{"formula": "scandium copper selenide Sc6CuSe2", "sg": "P-62m", "xc": "r²SCAN", "volume [Å³ per atom]": 20}
{"formula": "rubidium manganese bromide Rb2Mn3Br8", "sg": "R-3m", "xc": "r2SCAN+U+rVV10", "volume [Å³ per atom]": 33}
{"formula": "KGd2AgSe4", "sg": "Cmcm", "xc": "r2SCAN+rVV10", "volume [Å³ per atom]": 27}
{"formula": "CaIn12Sn6", "sg": "R-3", "xc": "r²SCAN", "volume [Å³ per atom]": 28}
{"formula": "lanthanum manganese indium carbide La21Mn8In7C12", "sg": "Fm-3m", "xc": "r²SCAN", "volume [Å³ per atom]": 24}
{"formula": "calcium aluminum ruthenium oxide Ca2AlRuO6", "sg": "C2/m", "xc": "r²SCAN", "volume [Å³ per atom]": 11}
{"formula": "Co-Ni compound CoNi2", "sg": "C2/m", "xc": "r²SCAN", "volume [Å³ per atom]": 11}
{"formula": "C14H18Br2N2Pd", "sg": "P-1", "xc": "r2SCAN+rVV10", "volume [Å³ per atom]": 10, "lab value": "volume = 10.39 Å³/atom (100 K, diffraction)"}
{"formula": "lanthanum rhodium platinum antimonide La2RhPt3Sb4", "sg": "P-4m2", "xc": "r²SCAN", "volume [Å³ per atom]": 23}
{"formula": "Li2PuSbSe4", "sg": "P2/m", "xc": "r²SCAN", "volume [Å³ per atom]": 24}
{"formula": "CaGaSbO5", "sg": "C2/c", "xc": "r²SCAN", "volume [Å³ per atom]": 13}
{"formula": "Mn-Al compound Mn2Al", "sg": "Cmcm", "xc": "r²SCAN", "volume [Å³ per atom]": 14}